Simulation summary

With r²SCAN+rVV10, we obtain for arsenic trisulfide (As₂S₃) [No. 161] (nonmagnetic calculation) a volume of 25.8 Å³ per atom. In experiments on As2S3 (P21/c), the volume is 23.14 Å³/atom (diffraction).

With r2SCAN meta-GGA, we obtain for lithium metasilicate (Li₂SiO₃) [No. 12] a net moment of 0.00 μB per atom.

Calculations on HfMn₄Nb [No. 160] with r2SCAN meta-GGA yield a bulk modulus of 77 GPa.

With r2SCAN meta-GGA, we obtain for PrScSiO5 [P-1] a volume of 12.8 Å³ per atom.

Calculations on B₂Be₅CSi [No. 119] with HSE06 hybrid DFT yield a calculated least direct gap of 1.47 eV.

With r²SCAN+rVV10, we obtain for AsC₃Sb₅ [No. 2] a density of 5.78 g/cm³, an energy above competing phases of 19 meV/atom, a cohesive energy of 4.45 eV/atom and a states at Fermi level of 0.06 per eV per atom.

With r2SCAN meta-GGA, we obtain for AlMnO₆Os [No. 113] a bulk modulus of 246 GPa.

With PET-OMat, harmonic, on a structure that the potential relaxed and DFT didn't, we obtain for CaNiN2 [C2/m] a lowest optical phonon at Γ (negative if imaginary) by a learned potential of 88 cm⁻¹, a highest phonon at Γ without the LO shift by a learned potential of 1947 cm⁻¹, a lowest phonon among the waves that double the cell (negative if imaginary) by a learned potential of 34 cm⁻¹, a most imaginary phonon (negative, or 0 if there is none) by a learned potential of 0 cm⁻¹, a top of the phonon spectrum by a learned potential of 1947 cm⁻¹ and a mean phonon frequency by a learned potential of 376 cm⁻¹.

Calculations on MgO₃Ta [No. 60] with r2SCAN meta-GGA yield a calculated band gap of 0.95 eV.

Calculations on Co₂HfO₆Sn [No. 73] with r²SCAN+U+rVV10 yield a largest atomic moment of 2.59 μB, a magnetisation of 0.00 T and a lead of parallel spins over the best other order of -12 meV per magnetic atom.

Calculations on ZrTa2B4 [Immm] (no spin) with r2SCAN meta-GGA yield an energy of formation of -0.93 eV per atom.

Calculations on Cu3Sb2 [P3] (no spin) with r²SCAN+rVV10 yield a volume of 18.9 Å³ per atom.

With r²SCAN+rVV10, we obtain for a (101)-oriented Ag₂MgSiTe₄ surface [No. 82] a surface energy of 0.41 J/m².

Calculations on Co₅Ga₂HfMoZn [No. 12] with r2SCAN meta-GGA yield a largest atomic moment of 1.30 μB, a magnetisation of 0.00 T, a size of the spin polarisation at Fermi level of 0.00 % and a lead of parallel spins over the best other order of -31 meV per magnetic atom.

Calculations on InNbO2F2 [Pna21] with HSE06 hybrid DFT yield a calculated band gap of 3.07 eV.

Calculations on Fe₆MoTi₂ [No. 166] with r2SCAN meta-GGA yield a calculated band gap of 0.00 eV.